First-principles data

Crystal & Symmetry & Case & lab value & Theory & Remark & Calculated smallest valence-to-conduction band separation at the same k-point [eV] \\
\hline
B1 LiH & - & - & - & LAK & - & 3.92 \\
marcasite-type RuSb2 & - & geometry optimized with r2SCAN & smallest direct gap 0.79 eV (orthorhombic marcasite-type, single crystal, along c, infrared reflectivity) & DD-RSH-CAM & - & 0.72 \\
Cu1 Hg1 O6 Se2 & P2_1/c & - & - & r2SCAN0 & - & 5.15 \\
Mg4 Nb2 O9 & P-3c1 & - & - & PBE0 & - & 6.14 \\
B1 Br3 O7 Pb7 & C2/c & - & - & PBE0 & - & 3.67 \\
As1 Rb3 S11 Ta2 & Cc & at the r2SCAN+rVV10 geometry & optical gap 2.21 eV (powder, electronic absorption spectroscopy) & HSE06 with spin-orbit coupling & - & 2.83 \\
In1 Na1 O2 & R-3m & - & band gap 3.85 eV (powder, diffuse reflectance) & r2SCAN0 & - & 4.94 \\
3R-AgInO2 & - & geometry optimized with r2SCAN & smallest direct gap 3.0 eV (3-layer polytype, powder, diffuse reflectance) & an optimally tuned hybrid with spin-orbit coupling & - & 3.45 \\
alpha-BaZn2As2 & Pnma & on the r2SCAN structure & - & DD-RSH-CAM with spin-orbit coupling & - & 0.69 \\
CdI2-type ZrSe2 & - & at the r2SCAN+rVV10 geometry & smallest direct gap 1.61 eV & CAM-B3LYP & - & 4.32 \\
B1 Na1 O8 Si3 & P-1 & - & - & RPBE & - & 5.19 \\
H2 O7 Ti3 & C2/m & at the r2SCAN+rVV10 geometry & H2 O7 Ti3 (layered trititanate, C2/m): band gap 3.65 eV (nanostructure, UV-vis diffuse reflectance) & r2SCAN0 & - & 5.89 \\
witherite (BaCO3) & - & - & - & PBEsol & - & 4.41 \\
SmAlO3 perovskite & - & - & - & HSE06+D3 & 4f levels left out & 6.24 \\
Ba2 O6 W1 Zn1 & Fm-3m & - & - & HSEsol & - & 4.65 \\
marcasite-type FeSe2 & Pnnm & - & - & r2SCAN & - & 1.31 \\
Ag8GeS6 & Pna21 & on the r2SCAN structure & band gap 1.39 eV (single crystal, photocurrent quantum yield spectra) & DD-r2SCANH with spin-orbit coupling & - & 1.68 \\
Ba3Zr2S7 & P42/mnm & on the r2SCAN+rVV10 structure & band gap 1.28 eV (single crystal, 295 K, photoluminescence peak) & B3LYP & - & 2.10 \\
chalcopyrite CuGaS2 & I-42d & - & band gap 2.43 eV (chalcopyrite, 300 K) & vdW-DF2 & - & 0.19 \\
KAsSe2 & Cc & on the r2SCAN+rVV10 structure & - & evGW0 & - & 3.11 \\
CsSc(SeO3)2 & Pnma & - & optical gap 5.2 eV (298 K, UV-vis diffuse reflectance) & r2SCAN+D4 & - & 4.79 \\
rock-salt YbS & - & - & - & r2SCAN0 & - & 2.00 \\
Ga1 N1 & - & geometry optimized with r2SCAN & band gap 3.4 eV (bulk) & G₀W₀@r2SCAN & - & 3.50 \\
chalcopyrite ZnGeAs2 & - & geometry optimized with r2SCAN & band gap 1.15 eV (chalcopyrite, at Γ) & evGW0 & - & 1.11 \\